{"formula": "SiO2", "sg": "P6222", "xc": "r2SCAN", "⟨ε∞⟩": 2.27, "expt.": "SiO2 (amorphous): electronic permittivity 2.13 (293 K, square of refractive index)"}
{"formula": "Mg3PN", "sg": "R-3c", "xc": "r2SCAN", "⟨ε∞⟩": 7.65}
{"formula": "Ca3Cu2Zn2P4", "sg": "P-3m1", "xc": "r2SCAN", "⟨ε∞⟩": 10.60}
{"formula": "Cu2SiO3", "sg": "Imm2", "xc": "r2SCAN", "⟨ε∞⟩": 4.64}
{"formula": "BaCaSn", "sg": "Pnma", "xc": "r2SCAN", "⟨ε∞⟩": 14.15}
{"formula": "Ba3SrTa2O9", "sg": "P-3m1", "xc": "r2SCAN", "⟨ε∞⟩": 4.10}
{"formula": "ordered Sn0.125Ge0.875Te", "sg": "R3m", "xc": "r2SCAN+rVV10 and r2SCAN", "⟨ε∞⟩": 36.44}
{"formula": "LaAs2", "sg": "P21/c", "xc": "r2SCAN+rVV10 and r2SCAN", "⟨ε∞⟩": 16.06}
{"formula": "BaSiO3", "sg": "P212121", "xc": "r2SCAN", "⟨ε∞⟩": 2.80, "orientationally averaged static dielectric constant ε(0)": 12.3, "average polar phonon energy [meV]": 39, "average phonon energy [meV]": 52, "expt.": "static permittivity 11.1 (polycrystal, 92.4% dense, Hakki-Coleman resonator)"}
{"formula": "Ga3AsTeSe2", "sg": "Cm", "xc": "r2SCAN+rVV10 and r2SCAN", "⟨ε∞⟩": 8.96}
{"formula": "TiS2", "sg": "P63/mmc", "xc": "r2SCAN+rVV10 and r2SCAN", "⟨ε∞⟩": 14.30, "expt.": "TiS2 (P-3m1): electronic permittivity 13.7 (in the basal plane, infrared reflectivity)"}
{"formula": "AgCuIn2S4", "sg": "I-4", "xc": "r2SCAN", "⟨ε∞⟩": 8.18}
{"formula": "Ba4HfTi3O12", "sg": "I4mm", "xc": "r2SCAN", "⟨ε∞⟩": 5.25}
{"formula": "Ca4SnS5", "sg": "I4/mmm", "xc": "r2SCAN", "⟨ε∞⟩": 8.47}
{"formula": "ordered Hf0.5Ti0.5O2", "sg": "P-1", "xc": "r2SCAN", "⟨ε∞⟩": 5.30, "orientationally averaged static dielectric constant ε(0)": 23.7, "average polar phonon energy [meV]": 82, "average phonon energy [meV]": 48, "expt.": "Hf0.5Ti0.5O2 (phase not stated): static permittivity 34.6 (ceramic, furnace-cooled (low) form)"}
{"formula": "CuNiSbS3", "sg": "P212121", "xc": "r2SCAN", "⟨ε∞⟩": 18.36}